DFT results

Crystal & Space group & Case & Method & Remark & Result & lab value \\
\hline
SnSTe & P-6m2 & - & rVV10 & - & density of states within about 0.4 eV of the Fermi level 0.640 states/eV per atom & - \\
TaSiC$_{2}$ & P6$_{3}$mc & - & optB88-vdW & - & density of states within about 0.2 eV of the Fermi level 0.349 states/eV per atom & - \\
SbBP2 & P3m1 & - & r²SCAN & - & energy of formation 0.12 eV per atom & - \\
ScFeAl2O6 & P-3m1 & - & PBE & not the ground state & volume 10.3 Å³ per atom & - \\
Sr2FeNbO6 & P4/mmm & on the lattice of Ba2FeNbO6 & HSE03 & - & net moment 0.50 μB per atom & - \\
ordered InTe$_{0.25}$Se$_{0.25}$S$_{0.5}$ & No. 156 & ε$_{biax}$ = +0.5% in the (0001) plane & LDA & doubtful: the gap is so narrow that the bands may be crossed or inverted & theoretical band gap 0.08 eV & - \\
novgorodovaite (CaCH$_{2}$O$_{3}$Cl) & - & (001) biaxial strain, ε = -1.5% & r²SCAN & - & volume 11.5 Å³ per atom & unstrained CaCH2O3Cl (C2/m): volume = 11.88 Å³/atom (diffraction) \\
Li$_{2}$HCl & R$\bar{3}$m & +2% [1$\bar{1}$00] uniaxial strain & MACE-MPA-0 (machine-learned potential) & - & energy relative to the unstrained cell 0.328 meV/atom; uniaxial stress, positive in tension 0.311 GPa & - \\
ZrSn$_{3}$C$_{4}$ & P$\bar{4}$3m & - & PBEsol & - & hole mass (harmonic mean over directions) 0.713 m_e & - \\
BiSbSe$_{2}$Te & - & atomically thin sheet, uniaxial ε = +1% along the shortest lattice translation & PBE+D3(BJ) & - & ionization potential 5.57 eV & - \\
RuAl$_{3}$ & P4/mmm & - & PBE & - & density of states within about 0.2 eV of the Fermi level 0.304 states/eV per atom & - \\
Pb$_{2}$SnZr$_{3}$O$_{9}$ & P$\bar{3}$m1 & keeping the Pb$_{2}$SnTi$_{3}$O$_{9}$ lattice & PBE+U & - & hole mass (harmonic mean over directions) 0.378 m_e & - \\
Ba$_{2}$ZrTiO$_{6}$ & P4mm & - & PBEsol & - & volume 13.7 Å³ per atom & - \\
Mg$_{2}$Ni$_{3}$Ga & R$\bar{3}$m & - & PBEsol & - & density of states within about 0.2 eV of the Fermi level 0.472 states/eV per atom & - \\
Ba$_{2}$SrSn$_{3}$O$_{9}$ & P4/mmm & - & HSE06 & - & theoretical smallest direct gap 2.839 eV & - \\
WS2 & P63/mmc & +3% biaxial strain in the (0001) plane, other dimensions held & HSE06@PBE & - & theoretical band gap 1.22 eV & unstrained WS2 (2H, P63/mmc): band gap = 1.3 eV (bulk) \\
SnGe$_{2}$O$_{6}$ & C222 & keeping the SnSi$_{2}$O$_{6}$ lattice & r²SCAN & - & theoretical band gap 3.57 eV & - \\
YAgTe$_{2}$ & P$\bar{4}$2$_{1}$m & -2% [110] uniaxial strain & MACE-MPA-0 (machine-learned potential) & - & volume 29.6 Å³ per atom & - \\
In$_{4}$GaAlN$_{6}$ & P3m1 & - & LDA & - & hole mass (harmonic mean over directions) 0.176 m_e & - \\
TiCoIrAl & Pmmm & - & revPBE & without LO-TO splitting & top optical phonon 361 cm⁻¹ & - \\
SnSi$_{6}$Ge$_{7}$ & C2 & (100) biaxial strain, ε = -1% & PBEsol & - & volume 21.8 Å³ per atom & - \\
Ga$_{5}$InN$_{6}$ & P3m1 & (0001) biaxial strain, ε = +0.5% & PBEsol & - & theoretical smallest direct gap 0.792 eV & - \\
KYCuO$_{3}$ & Imm2 & - & SevenNet-0 (machine-learned potential) & - & volume 13.9 Å³ per atom & - \\
Bi$_{2}$Te$_{2}$S & - & atomically thin sheet, uniaxial ε = +2.4% along the shortest lattice translation & HSE06 & - & electron affinity 4.62 eV & - \\
Ni$_{3}$AgCu$_{2}$Sn$_{2}$ & Cmmm & (100) biaxial strain, ε = -0.8% & PET-OMat-S (machine-learned potential) & - & volume 14.3 Å³ per atom & - \\
NbCo2P & I41/amd & - & PBE & - & theoretical gap between filled and empty bands at the mesh's k-points, which can be wider than the band gap (0 if under 0.1 eV) 0.00 eV & - \\
Cu$_{2}$Sc$_{3}$GaO$_{8}$ & R$\bar{3}$m & - & PBEsol+U & - & largest spin moment on one atom 0.837 μB & - \\
Ca$_{3}$PCl$_{3}$ & Pm$\bar{3}$m & - & rSCAN & - & mean electron mass 0.47 electron masses & - \\
BiSbSTe$_{2}$ & Pm & - & HSE06@PBE & doubtful: the step to a band edge, which was taken from another method's bands, may not hold here & theoretical smallest direct gap 0.557 eV & - \\
Hf2CoPd3Si4 & C222 & - & LDA & doubtful: the smearing may have much effect on the result & net moment 0.00 μB per atom & - \\
β-Co & - & FM & PBEsol & doubtful & density of states within about 0.4 eV of the Fermi level 1.070 states/eV per atom & - \\
CoAl & R$\bar{3}$m & - & LAK & - & density of states within about 0.2 eV of the Fermi level 0.494 states/eV per atom; mean Fermi velocity 4.720 10⁵ m/s; spin polarisation near the Fermi level -43.16 %; largest spin moment on one atom 1.559 μB & - \\